MgHfPt2 in Fm-3m by HSE06 -> calculated band gap 0.00 eV
MnRh in Pm-3m by LDA (remark: not the ground state) -> net magnetic moment 0.00 μB per atom
Cs2Pd2PtSe4 in Fmmm, (010) biaxial strain, ε = +1.5% by r2SCAN (remark: without LO-TO splitting) -> highest zone-center phonon frequency 236 cm⁻¹
HfTiWSn in P4mm by r2SCAN+SOC -> volume 18.5 Å³ per atom
LuInF4 in C2/c by PBEsol -> calculated smallest direct gap 2.697 eV
rhombohedral dibismuth tritelluride by LDA -> volume 32.9 Å³ per atom [expt.: volume = 33.95 Å³/atom (diffraction)]
TiHfZn4 in F-43m by HSE06 -> net magnetic moment 0.44 μB per atom
SrCrGe in P4/nmm by SevenNet-0 (machine-learned potential) (remark: not the ground state; without LO-TO splitting) -> highest zone-center phonon frequency 222 cm⁻¹
Hf3C2N in P-3m1 by PBEsol (remark: doubtful: two programs disagree under PBEsol) -> elastic constant C11 524.2 GPa
Li2BaSnTe2Se2 in Fmm2 by PBEsol+SOC -> mean electron effective mass 0.37 electron masses
Ga3Al2N5 in I-4m2, external pressure of 2 GPa by r2SCAN (remark: without LO-TO splitting) -> highest zone-center phonon frequency 810 cm⁻¹
HfTiSe4 in Pmn21, in the HfTiS4 lattice by r2SCAN -> mean distance to the nearest neighbour 2.450 Å
argentous fluoride (AgF) in P63/mmc, +2.4% biaxial strain parallel to (0001), zero out-of-plane strain by r2SCAN -> lowest optical phonon at the zone centre (negative if imaginary) 56.90 cm⁻¹
HfIrCuAl in F-43m by PBEsol -> resistivity at 300 K 65.1 μΩ cm
Hg5Se2Te3 in R3m, +1.5% strain applied along the [1-100] axis by PBEsol -> volume 32.3 Å³ per atom
AISe (AgInSe2) in R-3m by LDA -> volume 21.6 Å³ per atom [expt.: AgInSe2 (I-42d): volume = 27.00 Å³/atom (diffraction)]
damiaoite (PtIn2), sheared by +3% between the [110] and [001] axes by SevenNet-l3i5 (machine-learned potential) -> energy relative to the unstrained cell 1.140 meV/atom, shear stress 0.534 GPa
Pt3Cd in Pm-3m by vdW-DF2 (remark: without LO-TO splitting) -> highest zone-center phonon frequency 158 cm⁻¹
Ca2PdZn3 in R-3m by MACE-MPA-0 (machine-learned potential) -> volume 19.7 Å³ per atom
chalcopyrite copper aluminum selenide by DD-PBE0 -> calculated band gap 1.95 eV [expt.: band gap = 2.5 eV (optical absorption and thermoreflectance)]
HfAgGa2 in P4/mmm by r2SCAN -> lowest optical phonon at the zone centre (negative if imaginary) 85.89 cm⁻¹
Ba2SeTe in R-3m, in the Pb2SeTe lattice by r2SCAN (remark: without LO-TO splitting) -> highest zone-center phonon frequency 156 cm⁻¹
La2SeSHF in P3m1, superlattice with a 1 + 1 repeat by SCAN -> mean electron effective mass 0.44 electron masses
Ir3Rh in Pm-3m by HSE12s -> density of states within about 0.2 eV of the Fermi level 0.783 states/eV per atom